MACE-MPA-0 (machine-learned potential) gives Sc₂AsTe (space group R3̄m, no. 166) an energy of formation of -1.32 eV/atom. r2SCAN meta-GGA gives Ga4PSb3 (space group Cm) (-0.8% biaxial strain in the (001) plane) a longest distance from Ga to its first shell of neighbours of 2.674 Å and a strain normal to the (001) plane of 0.545 %. GGA-PBEsol gives ordered Si₀.₅Ge₀.₅ (space group Amm2, no. 38) (in the unit cell of SiSn) (remark: without LO-TO splitting) a top optical phonon of 346 cm-1. Experimentally, Si0.5Ge0.5 (diamond-type random alloy, Fd-3m) has a highest zone-centre phonon of 490 cm⁻¹ (film, 300 K, Raman scattering). PET-OMat-S (machine-learned potential) gives Cu3Sn4 (space group C2/m) a lowest optical phonon at the zone centre (negative if imaginary) of 49.91 cm⁻¹.